Calculated properties

When the (10-10) hexagonal ScAl2 surface (P6_3/mmc) (13.8 Å film) is calculated with r²SCAN, the N(E) within ~0.2 eV of E_F is 0.650 states/eV per atom. When the (10-10) trigonal MoPd2Au2 surface (P-3m1) (9.7 Å film) is calculated with vdW-DF3-opt2, the N(E) within ~0.2 eV of E_F is 0.670 states/eV per atom. When a thin (110)-oriented layer of NbWMo (about 8 Å thick ({10-10} on the underlying hexagonal axes)) is calculated with optB88-vdW, the N(E) within ~0.2 eV of E_F is 0.905 states/eV per atom. We ran r2SCAN+D4 on the (001) tetragonal Au4Cu surface (I4/mmm) (9.7 Å film) and found that its N(E) within ~0.2 eV of E_F is 0.261 states/eV per atom. We ran GGA-PBEsol on the (11-20) rhombohedral Ti2Au2C surface (R-3m) (10.6 Å film) and found that its N(E) within ~0.2 eV of E_F is 0.645 states/eV per atom. When orthorhombic Sr2AgGa (Amm2) is calculated with BLYP, the N(E) within ~0.2 eV of E_F is 0.806 states/eV per atom and the average band velocity magnitude at E_F is 3.767 10⁵ m/s. We ran r²SCAN on the (110) surface of CuAuSn (F-43m) (10.7 Å film) (remark: doubtful) and found that its N(E) within ~0.2 eV of E_F is 0.381 states/eV per atom. We ran vdW-DF3-opt1 on monoclinic BaAsF (C2/m) and found that its N(E) within ~0.2 eV of E_F is 0.108 states/eV per atom. When the (10-10) hexagonal Mn5Ir surface (P-62m) (15.1 Å film) is calculated with DFT-LDA, the N(E) within ~0.2 eV of E_F is 1.178 states/eV per atom. We ran r²SCAN on the (11-20) rhombohedral Ru3Ir3Co surface (R3m) (4.0 Å film) (remark: doubtful) and found that its N(E) within ~0.2 eV of E_F is 0.956 states/eV per atom, its spin polarisation in the vicinity of the Fermi level is -11.71 % and its highest spin moment of any atom is 2.125 μ_B. We ran GGA-PBEsol on tetragonal MnCoGa (I4mm) and found that its N(E) within ~0.2 eV of E_F is 0.990 states/eV per atom, its average band velocity magnitude at E_F is 2.296 10⁵ m/s, its spin polarisation in the vicinity of the Fermi level is -47.79 % and its highest spin moment of any atom is 2.927 μ_B. When the (10-10) hexagonal Ba2Mg6Sn3 surface (P-62m) (7.6 Å film) is calculated with HSE, the N(E) within ~0.2 eV of E_F is 0.289 states/eV per atom. When CaIrGaAl (R3m) is calculated with r²SCAN, the N(E) within ~0.2 eV of E_F is 0.354 states/eV per atom and the average band velocity magnitude at E_F is 5.943 10⁵ m/s. We ran r²SCAN on the (110) cubic ScAgZn2 surface (Fm-3m) (18.0 Å film) and found that its N(E) within ~0.2 eV of E_F is 0.361 states/eV per atom. When the (11-20) rhombohedral YAgAl4Ge2 surface (R-3m) (8.4 Å film) is calculated with GGA-PBEsol, the N(E) within ~0.2 eV of E_F is 0.437 states/eV per atom. When tetragonal Mg3Sc4Cu (P4/mmm) is calculated with r2SCAN+D3(BJ), the N(E) within ~0.2 eV of E_F is 0.912 states/eV per atom. We ran HSE on the (001) monoclinic Pd5Se2 surface (C2/c) (10.9 Å film) and found that its N(E) within ~0.2 eV of E_F is 0.267 states/eV per atom. We ran GGA-PBEsol on a thin (101)-oriented layer of PtAl4Ge (about 14 Å thick (on the ordered crystal's own axes)) and found that its N(E) within ~0.2 eV of E_F is 0.256 states/eV per atom. When Zr5Mo (P4/mmm) is calculated with r²SCAN, the N(E) within ~0.2 eV of E_F is 1.497 states/eV per atom. When MnP-type WP (Pnma) is calculated with HSE, the N(E) within ~0.2 eV of E_F is 0.275 states/eV per atom. In experiments on PrMn2Ge2 (I4/mmm), the ordered moment is 3.23 μB (for Mn, 10 K, neutron diffraction). When tetragonal PrMn2Ge2 (I4/mmm) is calculated with HSE, the N(E) within ~0.2 eV of E_F is 0.321 states/eV per atom, the spin polarisation in the vicinity of the Fermi level is -28.75 % and the highest spin moment of any atom is 3.721 μ_B. When hexagonal Ca3Sn (P6_3/mmc) is calculated with r2SCAN+SOC, the N(E) within ~0.2 eV of E_F is 0.306 states/eV per atom. When the (0001) rhombohedral Fe3Ni surface (R-3m) (4.0 Å film) is calculated with r2SCAN+rVV10, the N(E) within ~0.2 eV of E_F is 0.642 states/eV per atom, the spin polarisation in the vicinity of the Fermi level is -57.56 % and the highest spin moment of any atom is 3.100 μ_B. When the (101) surface of TiNbGe (P4/nmm) (9.7 Å film) is calculated with HSE, the N(E) within ~0.2 eV of E_F is 0.670 states/eV per atom.